Computed values

Task: estimate the PBEsol result for trigonal Sn2Si6C7Ge (P3m1) (-1% biaxial strain in the (0001) plane).
Answer: calculated band gap E_g 0.00 eV

Task: estimate the r2SCAN result for orthorhombic lead strontium copper oxide PbSrCuO3 (Imm2).
Answer: calculated band gap E_g 0.00 eV

Task: estimate the PBEsol result for trigonal lithium strontium aluminum fluoride LiSrAlF6 (P312).
Answer: calculated band gap E_g 7.39 eV
Experiment gives LiSrAlF6 (P-31c) an optical gap of 10.4 eV (optical absorption edge).

Q: What does PBE give for monoclinic barium strontium titanium oxide BaSrTi2O6 (Pm) (-3% uniaxial strain along [100])?
A: The calculated band gap E_g is 1.86 eV.
Experimentally, BaSrTi2O6 (alloy, Pm-3m) has a band gap of 3.46 eV (film, optical absorption edge).